Calculated properties

| compound | symmetry | case | method | remark | result | experiment |
|---|---|---|---|---|---|---|
| MnCo2Pb | No. 225 | with the lattice vectors of MnCo2Sn | OFR2 | - | magnetic moment 1.27 μB per atom | - |
| C5FeO5 | No. 15 | - | DD-r2SCANH | - | calculated smallest direct gap 6.870 eV | - |
| TaCr2B4 | Immm | on the lattice of VCr2B4 | PBEsol | - | density of states within about 0.2 eV of the Fermi level 0.556 states/eV per atom | - |
| YIr2In | P63/mmc | +3% uniaxial strain along [1-100] | MS-B86bl | doubtful: the average over energy may be far from the value at the Fermi level itself, and can even change the other way | density of states within about 0.2 eV of the Fermi level 1.029 states/eV per atom | - |
| In2TeS | Ima2 | - | PBEsol | - | volume 27.7 Å³ per atom | - |
| YScCu2O4 | No. 164 | - | PBEsol | - | calculated band gap 2.48 eV | - |
| PtNi2Te3Se3 | R3 | - | r2SCAN+rVV10 | - | density of states within about 0.2 eV of the Fermi level 0.416 states/eV per atom | - |
| chloranil (C6Cl4O2) | - | - | rVV10 | - | volume 16.3 Å³ per atom | volume = 16.71 Å³/atom (123 K, diffraction) |
| Ag2MoBr6 | R-3 | +0.5% uniaxial strain along [11-20] | rev-vdW-DF2 | - | calculated band gap 0.00 eV | - |
| IrIn2 | No. 70 | uniaxial [100] strain of -2.25%, laterally clamped | r2SCAN | - | calculated band gap 0.00 eV | - |
| KInSe2 | No. 166 | with the lattice vectors of AgInSe2 | PBEsol | - | calculated smallest direct gap 1.708 eV | KInSe2 (C2/c): band gap = 2.71 eV (film, UV/visible spectroscopy) |
| HfZr2NbO8 | No. 139 | - | PBEsol+DMFT | - | largest lasting moment of a d shell in the paramagnet 0.934 μB; largest instantaneous moment of a d shell 1.482 μB | - |
| ordered CuI0.75Cl0.25 | No. 215 | - | optB88-vdW | - | electron effective mass 0.17 electron masses | - |
| ordered HfTe0.25Se0.75 | No. 5 | +0.8% biaxial strain parallel to (010) | r2SCAN | - | longest distance from Se to its first shell of neighbours 2.787 Å; strain normal to the (010) plane -0.712 % | - |
| zinc polonide | No. 216 | - | r2SCAN+SOC | - | formation energy -0.21 eV per atom | - |
| CdS | R3m | -3% uniaxial strain along [1-100] | r2SCAN | - | hole mass (harmonic mean over directions) 0.416 m_e; energy relative to the unstrained cell 3.555 meV/atom; uniaxial stress, positive in tension -1.353 GPa | unstrained CdS (P63mc): hole mass = 0.8 m_e (density-of-states) |